First-principles data

Within DFT-PBE, In2Ga5As7 (R3m) (+2% biaxial strain in the (0001) plane) (remark: doubtful: the gap is so narrow that the bands may be crossed or inverted) is found to have a theoretical bandgap energy of 0.04 eV.

monoclinic GeSi2 (Cm) ([100] axis strained by +2%, remaining dimensions unchanged) was studied in DFT-PBEsol, where its ΔE vs. the undeformed cell equals 4.302 meV/atom and its uniaxial tensile stress (negative in compression) equals 3.263 GPa.

Within DFT-PBEsol, NbCr2RuCN (Pm) (+2% biaxial strain in the (001) plane) is found to have an average DOS within approximately ±0.4 eV of the Fermi level of 0.729 states/eV per atom.

zinc-blende ZnS (biaxially strained by -1.2% in the (001) plane) was studied in DFT (LDA), where its mean atomic volume equals 18.4 Å³/atom. Experiment gives unstrained ZnS (F-43m) a volume of 20.51 Å³/atom (diffraction).

A sheet of MoTe2 was studied in WC, where its theoretical lowest direct band-gap energy E_dir equals 1.154 eV.

Within DFT-PBEsol, orthorhombic GaAl2As3 (Imm2) (at 1.5 gigapascals) (remark: without LO-TO splitting) is found to have a highest optical phonon frequency at Γ of 364 cm⁻¹.

trigonal HfTa5C6 (P-3m1) was studied in DFT-PBEsol, where its average DOS within approximately ±0.4 eV of the Fermi level equals 0.300 states/eV per atom.

Fe2Mo (P63/mmc) (-1% uniaxial strain along [11-20]) was studied in CHGNet 0.3.0 (machine-learned potential), where its ΔE vs. the undeformed cell equals 0.477 meV/atom and its uniaxial tensile stress (negative in compression) equals -1.264 GPa.

Within DFT-PBEsol, tetragonal CsRbPb2Br6 (P4/mmm) is found to have an average electron effective mass of 0.19 mₑ.

Within PET-OMat-S (machine-learned potential), tetragonal AgIn (P4/mmm) (biaxially strained by +1.2% in the (001) plane) is found to have a lowest zone-centre optic mode frequency (negative when imaginary) of 70.58 cm⁻¹.

Within HSE03, rhombohedral Cs4TiGeCl12 (R-3m) (at 4 gigapascals) is found to have a theoretical lowest direct band-gap energy E_dir of 3.233 eV.

SnGeSi2O8 (C2) (-2% biaxial strain in the (010) plane) was studied in DFT-r2SCAN, where its mean atomic volume equals 14.6 Å³/atom.